Simulation summary

trigonal InGa3Se4 (P3m1, no. 156); PBE+D3; directionally averaged hole effective mass (harmonic mean): 0.173 m_e
tetragonal CsLa2CAs (P4mm, no. 99); PET-OMat-S (machine-learned potential); wavenumber of the lowest-lying optical phonon at the Brillouin zone centre (negative if imaginary): -123.3 1/cm
tetragonal Sr2ZrTiO6 (P4/mcc, no. 124); PBEsol; cell volume per atom: 12.8 Å³ per atom
monoclinic InAl2N3 (Cc, no. 9), +0.75% biaxial strain in the (010) plane; PET-MAD-S 1.6 (machine-learned potential); strain energy per atom: 1.431 meV/atom; mean in-plane stress (negative in compression): 2.571 GPa
monoclinic AsGaSb2N4 (Pm, no. 6), on the lattice of AsGaAl2N4; SCAN; calculated Eg: 0.00 eV
trigonal Al6N5As (P3m1, no. 156); PBE; average DOS within approximately ±0.4 eV of the Fermi level: 0.097 states/eV per atom
zinc-blende aluminium phosphide (F-43m, no. 216), +0.8% biaxial strain in the (001) plane; r2SCAN; wavenumber of the lowest-lying optical phonon at the Brillouin zone centre (negative if imaginary): 434.7 1/cm
L21 Ni2CuSb; PBE; bulk modulus B: 149 GPa
HfZrSe4, two-dimensional crystal, +3% uniaxial strain along a shortest lattice vector, other dimensions held; rVV10; electron affinity: 5.10 eV
hexagonal lanthanum(III) oxide (La2O3) (P6/mmm, no. 191), started as P321; HSE06; calculated Eg: 2.83 eV; vs observed: La2O3 (P-3m1): band gap = 6.0 eV
MgCu5S6 (Cm); PET-OMat-S (machine-learned potential); cell volume per atom: 18.5 Å³ per atom
rhombohedral NaGaSTe (R3m, no. 160); PET-MAD-S 1.6+D3(BJ) (machine-learned potential); elastic stiffness coefficient c44: 1.87 GPa
tetragonal ZnSnS2 (P4mm, no. 99); rev-vdW-DF2; cell volume per atom: 22.6 Å³ per atom
Hf3ZrNb2N6 (P-3m1); MACE-MPA-0 (machine-learned potential); cell volume per atom: 11.6 Å³ per atom
orthorhombic W2O3Se3 (Cmm2, no. 35), at 1 GPa; PBE+D3(BJ); maximum first-shell bond length around oxygen: 1.886 Å; volumetric strain: -6.866 %
Pt2Pd2GeSi3 (Pm), +3% uniaxial strain along [001]; r2SCAN; average DOS within approximately ±0.4 eV of the Fermi level: 0.266 states/eV per atom; strain energy per atom: 7.206 meV/atom; uniaxial normal stress (compression negative): 4.883 GPa
tetragonal Sc2Ru3Fe3C2 (P-4m2, no. 115); revPBE; average DOS within approximately ±0.2 eV of the Fermi level: 0.943 states/eV per atom; spin polarisation near the Fermi level: -46.15 %; maximum atom-resolved spin moment: 1.110 Bohr magnetons
hexagonal Ta2CN (P-6m2, no. 187), +1.2% uniaxial strain along [0001]; SevenNet-0 (machine-learned potential); strain energy per atom: 2.548 meV/atom; uniaxial normal stress (compression negative): 5.929 GPa
rhombohedral CHf3O8 (R3m, no. 160); MACE-MPA-0 (machine-learned potential); cell volume per atom: 23.7 Å³ per atom
trigonal rubidium iron molybdate (RbFeMo2O8) (P-3m1, no. 164), +3% uniaxial strain along [1-100]; PET-OMat-S (machine-learned potential); strain energy per atom: 4.205 meV/atom; uniaxial normal stress (compression negative): 2.518 GPa
rock-salt tantalum monocarbide, -1.6% biaxial strain in the (001) plane; PET-OMAD-S (machine-learned potential); cell volume per atom: 10.7 Å³ per atom; vs observed: unstrained TaC (Fm-3m): volume = 11.04 Å³/atom (diffraction)
orthorhombic La2Co3 (Cmce, no. 64), +2% uniaxial strain along [100]; r2SCAN; calculated Eg: 0.00 eV
PtPdTe2Se2 (P3m1); PET-MAD-S 1.6 (machine-learned potential) (remark: without LO-TO splitting); highest-frequency Γ mode without LO–TO splitting: 207 1/cm
trigonal Cd2ZnSeTe2 (P3m1, no. 156); MS2; electron effective mass: 0.09 m_e
In2TeSe, two-dimensional crystal; HSE06@PBE (remark: doubtful); electron affinity: 3.85 eV
tetragonal TaNiGe2 (I4/mmm, no. 139); PBEsol; formation energy per atom: -0.01 eV atom⁻¹
tetragonal BFN (Ba2FeNbO6) (P4/mmm, no. 123), -3% biaxial strain in the (110) plane; PET-OMat-S (machine-learned potential) (remark: not the ground state); strain energy per atom: 23.03 meV/atom; mean in-plane stress (negative in compression): -9.240 GPa
WCl6 (Im-3m), -0.5% biaxial strain in the (001) plane; LDA; cell volume per atom: 30.9 Å³ per atom; vs observed: unstrained WCl6 (R-3): volume = 25.50 Å³/atom (diffraction)
monoclinic In6N5P (Cm, no. 8); r2SCAN+D3(BJ) (remark: doubtful: it includes the strain energy of another functional's geometry); formation energy per atom: -0.08 eV atom⁻¹
rhombohedral Al2CS (R3m, no. 160), -3.6% biaxial strain in the (0001) plane, other dimensions held; PBE; wavenumber of the lowest-lying optical phonon at the Brillouin zone centre (negative if imaginary): 138.4 1/cm; one-third of the trace of the high-frequency dielectric tensor: 7.092
In2Sb2Se3Te3 (Imm2), -2% uniaxial strain along [001]; PBEsol; strain energy per atom: 1.313 meV/atom; uniaxial normal stress (compression negative): -0.793 GPa
tetragonal Ba2ZrTiO6 (P4/mmm, no. 123); PBE; calculated direct band gap: 2.400 eV